{"compound": "MgGa2As2", "space_group": "R-3m, No. 166", "method": "DFT (PBE)", "remark": "without LO-TO splitting", "top zone-centre optical mode [cm^-1]": 257}
{"compound": "MoPb2", "space_group": "P6_422, No. 181", "system": "-2.25% strain along [1-100], no Poisson relaxation", "method": "DFT (PBEsol)", "strain-induced change in total energy [meV/atom]": 6.059, "longitudinal stress in uniaxial tension (+) or compression (−) [GPa]": -3.962}
{"compound": "rock-salt SrS", "space_group": "Fm-3m", "system": "+3% uniaxial strain along [001]", "method": "PET-MAD-S 1.6 (machine-learned potential)", "lowest optical-branch frequency at the BZ center (negative for an imaginary mode) [cm^-1]": 147.4}
{"compound": "LaAlInN3", "space_group": "P3m1, No. 156", "system": "lattice fixed to that of YAlInN3", "method": "PBE+SOC", "calculated direct band gap [eV]": 0.474}
{"compound": "hexagonal CsMgCl3", "method": "DFT (PBE)", "hole effective mass (harmonic mean over directions) [m₀]": 2.321}
{"compound": "Fe3Co2Ni", "space_group": "Cmmm", "system": "-3% uniaxial strain along [100]", "method": "PET-OMat-S (machine-learned potential)", "strain-induced change in total energy [meV/atom]": 4.369, "longitudinal stress in uniaxial tension (+) or compression (−) [GPa]": -3.882}
{"compound": "MgNb2O6", "space_group": "P2/c", "method": "SevenNet-0+D3(BJ) (machine-learned potential)", "VRH shear modulus G [GPa]": 46.20, "Hill-averaged Young's modulus [GPa]": 118.5, "E − E(Pbcn ordering) [meV/atom]": 77.92, "VRH Poisson's ratio": 0.282, "polycrystalline longitudinal sound velocity [km/s]": 5.619, "polycrystalline transverse sound velocity [km/s]": 3.095}
{"compound": "Mg4SSeTe2", "space_group": "P-42m, No. 111", "system": "-0.5% isotropic strain within the (001) plane", "method": "MACE-MPA-0 (machine-learned potential)", "strain-induced change in total energy [meV/atom]": 0.216, "mean biaxial stress (tension positive) [GPa]": -0.235}
{"compound": "Pb2HfZrO6", "space_group": "P4/mmm, No. 123", "system": "at 4 GPa", "method": "DFT (PBEsol)", "ΔV/V0 [%]": -2.150}
{"compound": "LaTaO4", "space_group": "P-4m2, No. 115", "method": "AM05", "atomic volume [Å³ per atom]": 12.3, "observed": "LaTaO4 (Cmc21): volume = 13.63 Å³/atom (diffraction)"}
{"compound": "ScHfCo4", "space_group": "F-43m, No. 216", "method": "SevenNet-0 (machine-learned potential)", "B0 [GPa]": 153}
{"compound": "Nb3Al3C5", "space_group": "P6_3/mmc, No. 194", "method": "DFT (r2SCAN)", "calculated density [g/cm3]": 5.668, "mean nearest-neighbour (NN) spacing [Å]": 2.089, "cell parameter a [Å]": 3.256, "lattice constant c [Å]": 26.79, "mean distance d_avg of the 6 nearest atoms from the Nb site [Å]": 2.304}
{"compound": "ScGaAlN3", "space_group": "P3m1, No. 156", "system": "shear strain of +3.6% between the [1-100] and [11-20] directions", "method": "DFT-LDA", "hole effective mass (harmonic mean over directions) [m₀]": 0.597}
{"compound": "Zn2SbBr", "space_group": "R-3m", "method": "DFT (r2SCAN)", "calculated density [g/cm3]": 5.855, "mean nearest-neighbour (NN) spacing [Å]": 2.799, "cell parameter a [Å]": 4.062, "lattice constant c [Å]": 19.79, "mean distance d_avg of the 6 nearest atoms from the Sb site [Å]": 2.723}
{"compound": "Ge2SSe3", "space_group": "C2", "method": "PET-MAD-S 1.6 (machine-learned potential)", "B0 [GPa]": 22}
{"compound": "talmessite (Ca2MgH4As2O10)", "method": "DFT-LDA", "remark": "doubtful: it includes the strain energy of another functional's geometry", "formation enthalpy [eV atom⁻¹]": -2.17}
{"compound": "KAg2Cl3", "space_group": "Immm", "method": "DFT (PBEsol)", "remark": "without LO-TO splitting", "top zone-centre optical mode [cm^-1]": 222}
{"compound": "NaLaTi2O6", "space_group": "P4/mmm, No. 123", "method": "DFT (r2SCAN)", "remark": "doubtful", "hole effective mass (harmonic mean over directions) [m₀]": 1.394}
{"compound": "ScAu2", "space_group": "I4/mmm", "method": "DFT (PBE)", "calculated density [g/cm3]": 12.98, "mean nearest-neighbour (NN) spacing [Å]": 2.885, "cell parameter a [Å]": 3.567, "lattice constant c [Å]": 8.825, "mean distance d_avg of the 10 nearest atoms from the Sc site [Å]": 2.918, "observed": "a = 3.508, c = 8.725 Å (MoSi2 type)"}
{"compound": "CsInSeTe", "space_group": "Pmm2, No. 25", "method": "DFT (PBE)", "calculated density [g/cm3]": 4.237, "mean nearest-neighbour (NN) spacing [Å]": 2.917, "cell parameter a [Å]": 4.367, "lattice parameter b [Å]": 4.625, "lattice constant c [Å]": 8.814, "mean distance d_avg of the 4 nearest atoms from the In site [Å]": 2.757}
{"compound": "delta-Al3Pd2", "method": "DFT (PBEsol)", "ρλ product along [001] [10⁻¹⁶ Ω m²]": 18.69}
{"compound": "Co2FeAl", "space_group": "Fm-3m", "method": "SevenNet-0 (machine-learned potential)", "formation enthalpy [eV atom⁻¹]": -0.40, "observed": "Co2FeAl (alloy, Pm-3m): formation enthalpy = -90 kJ/mol (298 K, high-temperature direct synthesis calorimetry)"}
{"compound": "YAl7N8", "space_group": "P4/mmm, No. 123", "method": "DFT (r2SCAN)", "calculated direct band gap [eV]": 0.881}
{"compound": "Sn3GeO4", "space_group": "C2/m, No. 12", "method": "HSE06@PBE", "calculated energy gap [eV]": 2.46}
{"compound": "C14 YRu2", "method": "SevenNet-0 (machine-learned potential)", "atomic volume [Å³ per atom]": 18.0}
{"compound": "CaPd2P2", "space_group": "I4/mmm, No. 139", "system": "lattice fixed to that of CaPd2As2", "method": "DFT-LDA", "average DOS within approximately ±0.2 eV of the Fermi level [states/eV per atom]": 0.452}
{"compound": "InFe2GaO6", "space_group": "P-3m1, No. 164", "system": "+0.75% isotropic strain within the (10-10) plane", "method": "DFT (PBE)", "remark": "doubtful", "average DOS within approximately ±0.2 eV of the Fermi level [states/eV per atom]": 0.593, "spin polarisation near the Fermi level [%]": 23.51}
{"compound": "GaAl2InO6", "space_group": "R3, No. 146", "method": "DFT (r2SCAN)", "cell parameter a [Å]": 5.026, "lattice constant c [Å]": 13.41, "calculated density [g/cm3]": 5.678, "mean nearest-neighbour (NN) spacing [Å]": 1.920, "smallest first-neighbour distance of aluminum [Å]": 1.886, "longest Al bond length in the first coordination shell [Å]": 2.003}
{"compound": "Pt2GeSi", "space_group": "Pmma, No. 51", "method": "DFT-LDA", "calculated energy gap [eV]": 0.00}
{"compound": "In2CS", "space_group": "R3m, No. 160", "system": "+1% isotropic strain within the (0001) plane", "method": "DFT-LDA", "strain-induced change in total energy [meV/atom]": 2.376, "mean biaxial stress (tension positive) [GPa]": 1.857}
{"compound": "MoSeS", "space_group": "C2/m, No. 12", "system": "+2% isotropic strain within the (100) plane", "method": "GFN1-xTB (tight binding)", "remark": "doubtful: it relaxed to a cell whose proportions differ from the given one's by over 8%", "hole effective mass (harmonic mean over directions) [m₀]": 1.281, "strain-induced change in total energy [meV/atom]": 7.825, "mean biaxial stress (tension positive) [GPa]": 3.184}
{"compound": "low quartz (SiO2)", "system": "+1% [0001] uniaxial strain", "method": "DFT (PBE)", "atomic volume [Å³ per atom]": 12.6, "observed": "unstrained SiO2 (P3221): volume = 12.58 Å³/atom (298 K, diffraction)"}